Simulation summary

Q: What does GGA-PBEsol give for Sn4Se3S (space group Cm, No. 8)?
A: The enthalpy of formation is -0.3 eV per atom.

Task: estimate the r2SCAN+rVV10 result for GeAs4STe6 (space group P-3m1, No. 164).
Answer: enthalpy of formation 0.0 eV per atom

Task: estimate the MACE-MPA-0 (machine-learned potential) result for LaNiGe2Si (space group I4mm).
Answer: enthalpy of formation -0.7 eV per atom

Q: What does r2SCAN+D3(BJ)-ATM give for Nb8TeSe3 (space group I4mm, No. 107)?
A: The enthalpy of formation is -0.6 eV per atom.

Q: What does HSE06 hybrid DFT give for Ru4NiPd3P4 (space group P-43m, No. 215)?
A: The enthalpy of formation is -0.6 eV per atom.

Q: What does GGA-PBEsol give for Ti5TaAl2C4 (space group P3m1, No. 156)?
A: The enthalpy of formation is -0.8 eV per atom.

Task: estimate the optB88-vdW result for CsInSe2 (space group C2/c, No. 15) (remark: doubtful: it includes the strain energy of another functional's geometry).
Answer: enthalpy of formation -0.9 eV per atom

Q: What does r2SCAN meta-GGA give for Ag2NiAl3 (space group P4/mmm)?
A: The enthalpy of formation is -0.2 eV per atom.

Q: What does GGA-PBEsol give for K2CdTiO4 (space group I-4)?
A: The enthalpy of formation is -2.1 eV per atom.

Q: What does DFT-LDA give for monoclinic beta-molybdenum trioxide (remark: doubtful: it includes the strain energy of another functional's geometry)?
A: The enthalpy of formation is -2.3 eV per atom.
When MoO3 (Pnma) is measured, the formation enthalpy is -770 kJ/mol (298 K).

Task: estimate the r2SCAN meta-GGA result for MgLaPt2P2 (space group P-3m1, No. 164).
Answer: enthalpy of formation -1.2 eV per atom

Q: What does GAM give for HfTi2Ga (space group Pmmm, No. 47)?
A: The enthalpy of formation is -0.3 eV per atom.

Task: estimate the r2SCAN-L result for D0c Pt3Al.
Answer: enthalpy of formation -0.7 eV per atom
In experiments on Pt3Al (P4/mbm), the formation enthalpy is -280 kJ/mol (quoted from the de Boer 1988 and Pretorius 1991 compilations).

Task: estimate the LAK result for La2CuZnN (space group P4/mmm, No. 123) (remark: doubtful: it includes the strain energy of another functional's geometry).
Answer: enthalpy of formation -0.6 eV per atom

Task: estimate the HSE06 hybrid DFT result for Zr2BS (space group P63/mmc) (remark: doubtful: it includes the strain energy of another functional's geometry).
Answer: enthalpy of formation -1.4 eV per atom

Q: What does DFT-LDA give for MgSbSe2Br (space group C2/m) (remark: doubtful: it includes the strain energy of another functional's geometry)?
A: The enthalpy of formation is -0.9 eV per atom.